According to MACE-MPA-0 (machine-learned potential), a phosphorus substitutional on arsenic (PAs) (site 1 of 2) in K2Mo3As3 (P-6m2, No. 187) (site fraction 1/12) has a substitutional energy of -0.24 eV.
At the DFT-PBEsol level, a cadmium substitutional on ruthenium (CdRu) in RuN2 (Pnnm, No. 58) (site fraction 1/8) shows a substitutional energy of 1.68 eV.
At the DFT-HSE06 level, a neutral V-on-Ir antisite in V6IrAl (Pm-3) (32-atom cell) shows a DOS within ~0.4 eV of EF of 0.633 states/eV per atom.
According to DFT-r2SCAN, the (110) face of Fe2Ir (C2/m, No. 12) (5.3 Å slab) has an electron work function of 4.44 eV.
According to DFT-PBEsol, Ru2GeSi (P2_1, No. 4) has a lowest q = 0 optical phonon frequency ν_opt (minus sign if imaginary) of 136.2 cm^-1.
According to r2SCAN+D3(BJ)-ATM, the (110) face of TiAu3Zn2 (P4/mmm, No. 123) (10.8 Å slab) has a DOS within ~0.2 eV of EF of 0.464 states/eV per atom and a maximum local spin moment of 1.228 μ_B.
At the DFT (LDA) level, Sc4In3N7 (Imm2) shows a computed largest energy gap near the Fermi level of 0.974 eV and a computed HOMO-LUMO energy gap ΔEHL of 0.974 eV.
According to HISS+SOC, MgHfTiAg (Cmm2, No. 35) has a DOS within ~0.4 eV of EF of 0.343 states/eV per atom.
At the DFT-HSE06 level, Mg substituting for Zn in Zr4ZnN3 (P63/mmc) (1 in 6) shows a DOS within ~0.4 eV of EF of 0.307 states/eV per atom.
According to HSEsol, the (110) surface of Sc4PS4 (I4/m) (5.8 Å film) has an electron work function of 3.59 eV.
At the DFT (LDA) level, a hafnium substitutional on tantalum (HfTa) in Ca2Ta2O7 (C2/m, No. 12) (site fraction 1/6) (remark: doubtful: it includes the strain energy of another functional's geometry) shows a substitutional energy of 1.67 eV.
At the WC level, LaNiAgSi2 (P4/nmm, No. 129) (remark: doubtful: it includes the strain energy of another functional's geometry) shows a formation energy from the elements of -0.69 eV/atom.
At the DFT-r2SCAN level, an iron substitutional on manganese (FeMn) in TiMnCoSn (F-43m, No. 216) (site fraction 1/8) (remark: doubtful: the cells may be in different spin or electronic states, so their differences needn't come from the stated change) shows an average bond length at the dopant site (8 nearest neighbors) of 2.632 Å.
According to DFT-HSE06, Y3ScIn2N6 (Pmmm, No. 47) has an electron effective mass m* of 0.21 m₀.
Measurements on PtTe2 (layered 1T, P-3m1) find a band gap of 0.5 eV (monolayer, scanning tunneling spectroscopy). At the MS1 level, PtTe2 (Pnma, No. 62) shows a computed band gap of 0.00 eV.
At the DFT-r2SCAN level, the (110) face of Fe3Co2Pd (P4/mmm, No. 123) (5.8 Å slab) shows an electron work function of 4.78 eV.
At the r2SCAN+D3(BJ) level, a neutral Se-on-Te antisite (site 3 of 6) in Bi4Sb2Se3Te6 (P3m1) (60-atom cell, from the pure elements) shows a ΔEf of -0.09 eV.
At the DFT-r2SCAN level, the (11-20) face of SrCuGe (P-6m2, No. 187) (12.5 Å slab) shows a γ_surf of 0.99 J/m^2.
According to vdW-DF3-opt2, SrPd2GeP (I4mm, No. 107) has a DOS within ~0.4 eV of EF of 0.495 states/eV per atom.
At the DFT-r2SCAN level, RbCuZnS2 (Cmme, No. 67) shows an electron effective mass m* of 0.41 m₀.
According to DFT-HSE06, a (001) surface slab of NiCu3 (approximately 13 Å in thickness, {10-10}-oriented in the parent hexagonal frame, indium in place of the outermost copper) has a DOS within ~0.2 eV of EF of 0.281 states/eV per atom.
According to vdW-DF2, ScInN2 (P4mm, No. 99) has a computed largest energy gap near the Fermi level of 0.521 eV and a computed HOMO-LUMO energy gap ΔEHL of 0.521 eV.
At the DFT-r2SCAN level, Y2C3N6 (C2/m, No. 12) shows a lattice parameter a of 14.30 Å, a cell length b of 3.779 Å and a lattice parameter c of 5.220 Å.
According to DFT-HSE06, the (100) face of Rh3Pt (I4/mmm, No. 139) (9.5 Å slab) has a DOS within ~0.2 eV of EF of 1.000 states/eV per atom.